compound & space group & system & theory & remark & result & measured \\
\hline
rhombohedral Ga2TeS & R-3m & -1% (10-10) biaxial strain & revTPSS & - & electronic DOS in a window of about ±0.2 eV centered on the Fermi energy 0.374 states/eV per atom; mean carrier speed at the Fermi energy 8.622 10⁵ m/s & - \\
orthorhombic Nb3V2N5 & Amm2 & - & LAK & - & electronic DOS in a window of about ±0.2 eV centered on the Fermi energy 0.090 states/eV per atom & - \\
HfZr2Nb2N5 & R3m & +1% uniaxial strain along [0001] & r2SCAN+SOC & - & electronic DOS in a window of about ±0.2 eV centered on the Fermi energy 0.337 states/eV per atom & - \\
cubic PdSi & F-43m & - & PW91 & - & electronic DOS in a window of about ±0.2 eV centered on the Fermi energy 0.446 states/eV per atom; mean carrier speed at the Fermi energy 9.562 10⁵ m/s; relative total energy (P213 phase taken as zero) 363.8 meV per atom & - \\
WVN2 & Pmm2 & - & r²SCAN & - & electronic DOS in a window of about ±0.2 eV centered on the Fermi energy 0.465 states/eV per atom; mean carrier speed at the Fermi energy 3.953 10⁵ m/s & - \\
tetragonal Au2TiMoO6 & P4/mmm & - & GGA-PBE & doubtful & electronic DOS in a window of about ±0.2 eV centered on the Fermi energy 0.221 states/eV per atom & - \\
B20 NiSi & P213 & +1% (001) biaxial strain & DFT-LDA & - & electronic DOS in a window of about ±0.2 eV centered on the Fermi energy 0.320 states/eV per atom; E(ε) − E(0) 0.999 meV per atom; mean in-plane stress σ_∥ (positive = tensile) 1.513 GPa & - \\
monoclinic Hf2V2Si3Ge & Pm & +1.6% (001) biaxial strain & r²SCAN & - & electronic DOS in a window of about ±0.2 eV centered on the Fermi energy 0.528 states/eV per atom; mean in-plane stress σ_∥ (positive = tensile) 4.020 GPa & - \\
trigonal Ge7C & P3m1 & +1.6% equibiaxial strain in (0001), other strain components zero & GFN1-xTB (tight binding) & - & electronic DOS in a window of about ±0.2 eV centered on the Fermi energy 0.169 states/eV per atom; E(ε) − E(0) 7.191 meV per atom; mean in-plane stress σ_∥ (positive = tensile) 3.155 GPa & - \\
orthorhombic LaMnSi2 & Cmcm & -3% equibiaxial strain in (100), other strain components zero & SCAN & - & electronic DOS in a window of about ±0.2 eV centered on the Fermi energy 0.266 states/eV per atom; spin polarisation of the electronic states near the Fermi level -16.72 %; highest spin magnetic moment among all atomic sites 2.126 μB & unstrained LaMnSi2 (Cmcm): ordered moment = 2.07 μB (for Mn, 2 K, neutron powder diffraction) \\
3R-NbS2 & - & - & GGA-PBE & - & electronic DOS in a window of about ±0.2 eV centered on the Fermi energy 0.861 states/eV per atom; mean carrier speed at the Fermi energy 2.492 10⁵ m/s & - \\
Cs2SBrF6 & Fm-3m & - & r²SCAN & - & electronic DOS in a window of about ±0.2 eV centered on the Fermi energy 0.414 states/eV per atom & - \\
hexagonal MoNbSe4 & P-6m2 & - & optB88-vdW & - & electronic DOS in a window of about ±0.2 eV centered on the Fermi energy 0.481 states/eV per atom & - \\
tetragonal LaMnAu2 & P4/mmm & - & r²SCAN & - & electronic DOS in a window of about ±0.2 eV centered on the Fermi energy 0.560 states/eV per atom; mean carrier speed at the Fermi energy 5.096 10⁵ m/s; spin polarisation of the electronic states near the Fermi level -16.74 %; highest spin magnetic moment among all atomic sites 4.157 μB & - \\
Fe2PdNiB2 & Fmm2 & - & GGA-PBE & - & electronic DOS in a window of about ±0.2 eV centered on the Fermi energy 0.696 states/eV per atom; spin polarisation of the electronic states near the Fermi level -28.55 %; highest spin magnetic moment among all atomic sites 2.115 μB & - \\
monoclinic Mn2CoNi & P2/m & - & r²SCAN & - & electronic DOS in a window of about ±0.2 eV centered on the Fermi energy 1.523 states/eV per atom; mean carrier speed at the Fermi energy 2.710 10⁵ m/s & - \\